Simulation summary

cadmium zirconium nitride CdZr₃N in Cmcm by TM => N(E) within ~0.2 eV of E_F 0.598 states/eV per atom
hafnium zirconium molybdenum oxide HfZrMo₄O₁₆ in C2 by r2SCAN meta-GGA => electron effective mass m* 1.63 m0
hexagonal Be₃N₂ by PET-OMAD-S (machine-learned potential) => atomic volume 7 Å³/atom; vs lab value: Be3N2 (Ia-3): volume = 6.75 Å³/atom (diffraction)
Se₃Te₂ in Cc, biaxial ε_∥ = +1.2%, (001) plane by r2SCAN+D3(BJ) => computed VBM–CBM gap 1.0 eV; vs lab value: Te0.4Se0.6 (alloy, P3121): band gap = 1.25 eV (film, transmittance and reflectance)
Sr2Ca2AsBiO in I4mm, +3% biaxial strain in the (110) plane by PBEsol+D3(BJ) => computed minimum direct band gap 0.864 eV
scandium indium telluride ScInTe₃ in Cmc2₁, under uniaxial strain of -4.5% in the [100] direction by MACE-MPA-0+D3(BJ) (machine-learned potential) => atomic volume 32 Å³/atom
Pd6CuAu in P2/m by GGA-PBEsol => N(E) within ~0.2 eV of E_F 1.481 states/eV per atom
C10H18 in P21/c, at 1 GPa by SCC-DFTB+LJ (tight binding) (remark: doubtful) => harmonic mean of the directional hole effective masses 5.099 m0
GaB₂As₃ in P6₃mc, biaxial ε_∥ = +1%, (0001) plane by r2SCAN meta-GGA => energy relative to the unstrained structure 2.576 meV/atom, mean in-plane stress σ_∥ (positive = tensile) 2.504 GPa
hafnium titanium platinum antimonide Hf₂Ti₄PtSb in Pm by r2SCAN meta-GGA => mean distance d_avg of the 12 nearest atoms from the Pt site 2.908 angstrom
Sb₉Se₄S₂ in P1̄ by PET-OMAD-S (machine-learned potential) => atomic volume 26 Å³/atom
titanium zirconium oxide Ti₃ZrO in Pm3̄m by rMS-RPBEl => N(E) within ~0.2 eV of E_F 0.739 states/eV per atom
potassium sodium bismuth phosphide K₆Na₆BiP₃ in Cm by EV93 => harmonic mean of the directional hole effective masses 0.389 m0
InGaAl₄Bi₄P₂ in Cm by mTASK => energy at which optical absorption first reaches 10 per micrometre 2.303 eV, reflectance at 589 nm 31.34 %, refractive index n (λ = 589 nm) 3.512, imaginary part of the refractive index at 589 nm 0.322, refractive index n (λ = 193 nm) 1.438, imaginary part of the refractive index at 193 nm 2.569
Cs₄Pb₂Cl₄IBr₃ in Amm2 by MGGAC (remark: doubtful) => imaginary part of the refractive index at 193 nm 0.709
Pt-Al-In compound PtAlIn in P4/nmm, under uniaxial strain of +1.5% in the [100] direction by r2SCAN meta-GGA => atomic volume 20 Å³/atom
Mg₃PN₃ in P6₃/mmc, 3 GPa by HSE06 hybrid DFT => atomic volume 13 Å³/atom
TiRu₃CN₃ in P3m1 by GGA-PBEsol => atomic volume 10 Å³/atom
Li9Mg2GeO3 in P-3m1 by GGA-PBEsol => E_f -1.0 eV/atom
huanzalaite (MgWO₄), under uniaxial strain of -0.75% in the [100] direction by PBE0@PBE => computed minimum direct band gap 5.900 eV; vs lab value: unstrained MgWO4 (wolframite, monoclinic, P2/c): band gap = 4.06 eV
In₆Se₅S in P3m1 by PET-OMAD-S+D3(BJ) (machine-learned potential) (remark: without LO-TO splitting) => highest-frequency Γ mode without LO–TO splitting 265 cm⁻¹
lead tin oxide PbSnO₃ in R3̄ by evGW0@r2SCAN => computed VBM–CBM gap 4.5 eV; vs lab value: PbSnO3 (Fd-3m): band gap = 2.8 eV (powder, UV-vis diffuse reflectance)
V-Ru-Zn compound V₃Ru₄Zn in R3̄m by r2SCAN meta-GGA => K_0 260 GPa
hafnium copper fluoride HfCuF₆ in P3̄ by PBEsol+DMFT => maximum PM-phase persistent d-shell moment 0.984 μB, highest instantaneous on-site magnetic moment of the d electrons 0.993 μB